At the HISS level, Mg3ZnSe3Te [Pm] shows a calculated minimum direct band gap of 3.267 eV and a hole eff. mass (directional harmonic avg.) of 0.412 mₑ.

According to HSE06+D3(BJ), CdHg3O4 [Pm] (-1% biaxial strain in the (010) plane) has a calculated minimum direct band gap of 2.262 eV, an energy difference ΔE with respect to the unstrained lattice of 1.662 meV per atom and a mean biaxial stress (tension positive) of -1.803 GPa.

According to HISS, CuMg2GaS4 [I-4, no. 82] has a calculated minimum direct band gap of 3.652 eV and a hole eff. mass (directional harmonic avg.) of 0.803 mₑ.

According to GW (G₀W₀@HSE06), Hg2SnGeP4 [I-4] has a calculated minimum direct band gap of 0.633 eV.

At the mBEEF level, BaAgSb [P6_3/mmc, no. 194] shows a calculated minimum direct band gap of 0.518 eV.

According to WC, ScGaAl2N4 [Cmmm, no. 65] has a calculated minimum direct band gap of 2.209 eV.

At the LMBJ level, BeS [P42/mnm] shows a calculated minimum direct band gap of 5.070 eV.

According to GGA-PBEsol, Fr5CuO2Te [P4/mmm, no. 123] (under biaxial strain of -1% in the (110) plane) has a calculated minimum direct band gap of 0.325 eV.

At the HSE level, In3AlAs4 [R3m] shows a calculated minimum direct band gap of 0.782 eV.

At the HSE level, Ga2Al3As2Sb3 [R3m, no. 160] (at p = 1.5 GPa) shows a calculated minimum direct band gap of 1.145 eV.

At the GGA-PBEsol level, Sr4Au2AsP [P2/m, no. 10] (fixed Ba4Au2AsP cell) shows a calculated minimum direct band gap of 0.431 eV.

According to HSE, GaAl2SbAs2 [Imm2, no. 44] has a calculated minimum direct band gap of 1.724 eV.

According to RS-DDH, CsRbS [F-43m] has a calculated minimum direct band gap of 4.317 eV.

Experimentally, Al0.5In0.5N (alloy, wurtzite, P63mc) has an optical gap of 2.56 eV (film, sputtered on sapphire, degenerate n-type 10^20-10^21 cm-3, Burstein-Moss shifted). According to GGA-PBEsol, InAlN2 [P3m1, no. 156] (at p = 6 GPa) has a calculated minimum direct band gap of 1.023 eV.

According to HSE, CsHgInI6 [P312, no. 149] has a calculated minimum direct band gap of 2.573 eV.

According to HSE, Ag2AlBS4 [I-4, no. 82] (biaxially strained by +1.5% in the (001) plane, cell otherwise fixed) has a calculated minimum direct band gap of 3.299 eV.

According to r²SCANh, InO [I4/mmm, no. 139] (under biaxial strain of +1% in the (001) plane) has a calculated minimum direct band gap of 1.483 eV.

At the HSE12 level, InGaScP3 [P6_3mc, no. 186] shows a calculated minimum direct band gap of 1.920 eV.

According to DFT-LDA, Se2Cl [C2/m, no. 12] has a calculated minimum direct band gap of 0.930 eV.

According to DFT-LDA, AlSi2HS [P3m1, no. 156] has a calculated minimum direct band gap of 1.210 eV.

According to HSE, ZrSi2C3 [Imm2, no. 44] (uniaxial strain ∥ [010]: +3%) has a calculated minimum direct band gap of 1.010 eV, an energy difference ΔE with respect to the unstrained lattice of 6.731 meV per atom and a uniaxial stress σ (positive in tension) of 5.900 GPa.

At the HSE level, Al3B2As5 [Imm2, no. 44] (under biaxial strain of +3% in the (100) plane) shows a calculated minimum direct band gap of 1.398 eV, an energy difference ΔE with respect to the unstrained lattice of 23.54 meV per atom and a mean biaxial stress (tension positive) of 6.375 GPa.

When unstrained InSbSe3 (Pnma) is measured, the band gap is 0.92 eV (optical measurement). According to PBEsol+D3(BJ), InSbSe3 [Cmc2_1, no. 36] (under uniaxial strain of +3% in the [100] direction, other dimensions fixed) (remark: doubtful: the gap is so narrow that the bands may be crossed or inverted) has a calculated minimum direct band gap of 0.859 eV.

At the PBEsol+D3 level, Mg2CdZn3Te6 [P3m1, no. 156] (biaxially strained by +2.4% in the (0001) plane, cell otherwise fixed) shows a calculated minimum direct band gap of 0.924 eV.

At the optB86b-vdW level, Ag3SO4F [P-43m] (on the lattice of Ag3SeO4F) shows a calculated minimum direct band gap of 1.722 eV.

At the vdW-DF2 level, TlMgScCl6 [P312, no. 149] shows a calculated minimum direct band gap of 3.240 eV.

According to DD-RSH-CAM, SrCa2Se3 [P-3m1] has a calculated minimum direct band gap of 4.399 eV.

According to r²SCAN+D3(BJ), AsCl2Br [P1, no. 1] (at p = 6 GPa) has a calculated minimum direct band gap of 1.818 eV.

According to GGA-PBEsol, GeN [Pnnm] has a calculated minimum direct band gap of 0.928 eV.

In experiments on unstrained KTaO3 (Pm-3m), the smallest direct gap is 4.15 eV (295 K, spectroscopic ellipsometry). At the HSE level, cubic KTaO3 (uniaxial strain ∥ [001]: -2.4%) shows a calculated minimum direct band gap of 4.221 eV.

At the GGA-PBEsol level, CsMg4P3 [P4/mmm] (on the lattice of CsMg4As3) shows a calculated minimum direct band gap of 1.450 eV.

At the HSE level, K2RbOBr [P4/mmm, no. 123] shows a calculated minimum direct band gap of 1.805 eV.